Calculated properties

Zn₂InGa [P4/mmm] was studied in rVV10 (remark: doubtful: it relaxed to a cell whose proportions differ from the given one's by over 8%), where its average DOS within approximately ±0.2 eV of the Fermi level equals 0.420 states/eV per atom and its average Fermi velocity equals 11.34 10⁵ m/s.

Within HSE06 hybrid DFT, SrCa₅P₃At₃ [Cm] (under 6 GPa) is found to have a calculated minimum direct energy gap of 2.441 eV.

Li2GeTe3 [Imm2] was studied in DFT (PBEsol), where its volume per atom equals 29.4 Å3/atom.

Within rVV10, ZrSnS₂Te₂ [P3m1] (uniaxially strained by -0.75% along [11-20]) (remark: without LO-TO splitting) is found to have a highest-frequency Γ mode without LO–TO splitting of 284 cm⁻¹.

Within r2SCAN meta-GGA, Ga₂BNAs₂ [Cm] is found to have an average DOS within approximately ±0.4 eV of the Fermi level of 0.076 states/eV per atom and an ω_max(Γ) of the simulation cell of 644.0 cm⁻¹.

K₃VSe₄ [I-43m] was studied in r2SCAN meta-GGA, where its calculated minimum direct energy gap equals 1.333 eV.

Within DFT (PBEsol), Sc3Co2Ga [P4/mmm] is found to have an average DOS within approximately ±0.2 eV of the Fermi level of 0.510 states/eV per atom and a largest atomic spin magnetic moment of 0.516 μ_B.

Nb [Im-3m] (-1% (001) biaxial strain) was studied in GFN1-xTB (tight binding), where its volume per atom equals 18.9 Å3/atom. As measured, unstrained Nb (Im-3m) has a volume of 17.98 Å³/atom (diffraction).

TaNbAsP [Cm] was studied in PET-MAD-S 1.6 (machine-learned potential), where its G_VRH equals 97.89 GPa, its aggregate Young's modulus Y (VRH) equals 244.2 GPa, its ω_max(Γ) of the simulation cell equals 382.1 cm⁻¹, its energy of mixing ΔE_mix (reference states: Nb₂AsP and Ta₂AsP, both in space group Cm) equals 0.607 meV per atom, its polycrystalline Poisson's ratio ν (Hill average) equals 0.248 and its longitudinal wave speed c_L in a polycrystal equals 5.555 km s⁻¹.

LiScSe₂ [P-3m1] was studied in HSE06 hybrid DFT, where its calculated minimum direct energy gap equals 2.984 eV and its hole effective mass m_h* harmonically averaged over directions equals 0.373 m_0.

CsLiZnSe2 [I-4m2] was studied in r2SCAN meta-GGA, where its volume per atom equals 26.0 Å3/atom.

Y₂BiSbSe₆ [Pm] (lattice fixed to that of Y₂BiSbS₆) was studied in DFT (PBEsol) (remark: without LO-TO splitting), where its highest-frequency Γ mode without LO–TO splitting equals 234 cm⁻¹.